{"formula": "Fe2Ni", "sg": "#71", "case": "neutral vacancy on the Fe sublattice, 27-atom cell", "xc": "DFT (PBEsol)", "near-Fermi-level density of states (DOS, window half-width ≈ 0.4 eV) [states/eV per atom]": 1.022, "spin polarisation of the electronic states near the Fermi level [%]": -40.18, "total magnetic moment per cell [μB]": 50.19, "maximum spin magnetic moment on a single atom [μB]": 2.665}
{"formula": "LaPd2Sb2", "sg": "P4/nmm", "case": "Pb substituting for Sb (5-fold site), 25% Pb", "xc": "r2SCAN meta-GGA", "near-Fermi-level density of states (DOS, window half-width ≈ 0.4 eV) [states/eV per atom]": 0.416}
{"formula": "TaVNbWO8", "sg": "#44", "xc": "DFT (PBEsol)", "near-Fermi-level density of states (DOS, window half-width ≈ 0.4 eV) [states/eV per atom]": 0.360}
{"formula": "ordered W0.25Mo0.75", "sg": "#123", "case": "neutral Mo antisite on the W site, 32-atom cell", "xc": "DFT (PBEsol)", "near-Fermi-level density of states (DOS, window half-width ≈ 0.4 eV) [states/eV per atom]": 0.604}
{"formula": "VMoCo3Ni", "sg": "C2", "xc": "DFT (PBE)", "near-Fermi-level density of states (DOS, window half-width ≈ 0.4 eV) [states/eV per atom]": 1.285, "spin polarisation of the electronic states near the Fermi level [%]": -27.03, "maximum spin magnetic moment on a single atom [μB]": 0.776, "energy of mixing ΔE_mix (reference states: VMoNi4 and VMoCo4, both in space group C2/m) [meV/atom]": 9.330}
{"formula": "CuSn3O4", "sg": "#25", "case": "neutral vacancy on the Sn sublattice (site 2 of 2), 32-atom cell", "xc": "r2SCAN meta-GGA", "near-Fermi-level density of states (DOS, window half-width ≈ 0.4 eV) [states/eV per atom]": 0.206}
{"formula": "NdB4C2", "sg": "#123", "xc": "DFT-LDA", "remark": "doubtful", "near-Fermi-level density of states (DOS, window half-width ≈ 0.4 eV) [states/eV per atom]": 1.192, "spin polarisation of the electronic states near the Fermi level [%]": 76.96}
{"formula": "NbWS4", "sg": "#187", "case": "neutral vacancy on the Nb sublattice, 24-atom cell", "xc": "DFT-LDA", "near-Fermi-level density of states (DOS, window half-width ≈ 0.4 eV) [states/eV per atom]": 0.265}
{"formula": "MnBi", "sg": "P63/mmc", "xc": "r2SCAN meta-GGA", "near-Fermi-level density of states (DOS, window half-width ≈ 0.4 eV) [states/eV per atom]": 0.367, "spin polarisation of the electronic states near the Fermi level [%]": 16.88, "maximum spin magnetic moment on a single atom [μB]": 4.047, "experiment": "ordered moment = 3.9 μB (for Mn, at 5 K, by neutron diffraction, on a single crystal)"}
{"formula": "ordered Pd2Ge0.5Si0.5", "sg": "#174", "xc": "DFT (PBE)", "near-Fermi-level density of states (DOS, window half-width ≈ 0.4 eV) [states/eV per atom]": 0.229}
{"formula": "CoNi3Si8", "sg": "#221", "case": "Al substitutional on Si, 12.5% Al", "xc": "DFT (PBEsol)", "remark": "doubtful", "near-Fermi-level density of states (DOS, window half-width ≈ 0.4 eV) [states/eV per atom]": 0.230}
{"formula": "Ga2NP", "sg": "#160", "case": "C substitutional on P, 1 in 7", "xc": "DFT (PBE)", "near-Fermi-level density of states (DOS, window half-width ≈ 0.4 eV) [states/eV per atom]": 0.108}
{"formula": "Ru2Al3", "sg": "#139", "case": "Pb substitutional on Al (next to 9 Al and 5 Ru), 1 in 15", "xc": "DFT-LDA", "near-Fermi-level density of states (DOS, window half-width ≈ 0.4 eV) [states/eV per atom]": 0.315}
{"formula": "Au5InSn6", "sg": "#12", "xc": "SCAN", "near-Fermi-level density of states (DOS, window half-width ≈ 0.4 eV) [states/eV per atom]": 0.375}
{"formula": "TiNiSi4", "sg": "#166", "xc": "DFT-LDA", "near-Fermi-level density of states (DOS, window half-width ≈ 0.4 eV) [states/eV per atom]": 0.349}
{"formula": "NaAgSn", "sg": "#194", "xc": "DFT (PBE)", "near-Fermi-level density of states (DOS, window half-width ≈ 0.4 eV) [states/eV per atom]": 0.385}
{"formula": "ordered Sn0.25Ge0.75", "sg": "#9", "xc": "DFT (PBEsol)", "near-Fermi-level density of states (DOS, window half-width ≈ 0.4 eV) [states/eV per atom]": 0.235, "ΔH_mix from the Ia-3 end members Sn and Ge [meV/atom]": 11.18}
{"formula": "ZrNbSi2", "sg": "#26", "case": "Sc substitutional on Zr, 25% Sc", "xc": "WC", "near-Fermi-level density of states (DOS, window half-width ≈ 0.4 eV) [states/eV per atom]": 0.451}
{"formula": "Li2Mg", "sg": "#63", "xc": "PBE+D3(BJ)", "near-Fermi-level density of states (DOS, window half-width ≈ 0.4 eV) [states/eV per atom]": 0.488}
{"formula": "Zr4MoC5", "sg": "#166", "case": "Ta substitutional on Zr (site 1 of 2), 1 in 12", "xc": "DFT (PBE)", "near-Fermi-level density of states (DOS, window half-width ≈ 0.4 eV) [states/eV per atom]": 0.253}
{"formula": "Fe2Co3Pt3", "sg": "#115", "case": "Cu substitutional on Fe (next to 8 Co and 4 Pt), 12.5% Cu", "xc": "DFT (PBEsol)", "near-Fermi-level density of states (DOS, window half-width ≈ 0.4 eV) [states/eV per atom]": 0.999, "spin polarisation of the electronic states near the Fermi level [%]": -41.07, "total magnetic moment per cell [μB]": 44.4, "maximum spin magnetic moment on a single atom [μB]": 2.925}
{"formula": "Ta3W4Mo", "sg": "#25", "case": "Nb substitutional on Ta (12-fold site), 16.7% Nb", "xc": "DFT (PBE)", "near-Fermi-level density of states (DOS, window half-width ≈ 0.4 eV) [states/eV per atom]": 0.766}
{"formula": "La2Al3Si", "sg": "#187", "xc": "DFT (PBEsol)", "near-Fermi-level density of states (DOS, window half-width ≈ 0.4 eV) [states/eV per atom]": 0.492}
{"formula": "CaAl2Si2", "sg": "#164", "case": "Ga substitutional on Si, 25% Ga", "xc": "DFT (PBE)", "near-Fermi-level density of states (DOS, window half-width ≈ 0.4 eV) [states/eV per atom]": 0.206}